Simulation summary

ordered Ta$_{0.5}$Nb$_{0.5}$As$_{0.5}$P$_{0.5}$ (Imm2), (100) slab, 11.8-Å-thick slab by GGA-PBE (remark: doubtful: it includes the strain energy of another functional's geometry) => surface energy 2.4 J/m2
AgO (P4$_2$/mmc) by SevenNet-l3i5 (machine-learned potential) => energy of formation -0.1 eV/atom; vs expt.: Ag2O2 (P21/c): formation enthalpy = -5.8 kcal/mol (298 K)
InGa2As3 (I-4m2), (100) surface, 8.3 Å film by rVV10 => ionization energy 4.9 eV
GeSi3 (R-3m), neutral Ge vacancy, 32-atom cell by GFN1-xTB (tight binding) => density of states within about 0.4 eV of the Fermi level 0.723 states/eV per atom
rock-salt SrTe (Fm$\bar{3}$m), (110) slab, 4.7-Å-thick slab by HSE06+D3(BJ) => electron affinity 2.1 eV; vs expt.: SrTe (Fm-3m): electron affinity = 2.4 eV (temperature dependence of conductivity and thermionic emission)
HgZn2Se3 (Imm2) by PET-OMAD-S (machine-learned potential) => shear modulus (Hill average) 22.96 GPa, Young's modulus (Hill average) 60.90 GPa
beta-Si$_3$N$_4$ (P6$_3$/m), (0001) slab, 4.4-Å-thick slab by RPBE => ionization energy 5.7 eV
Ni$_2$CoSi$_6$ (Immm), (100) slab, 7.5-Å-thick slab by r²SCAN (remark: doubtful: it includes the strain energy of another functional's geometry) => surface energy 1.5 J/m2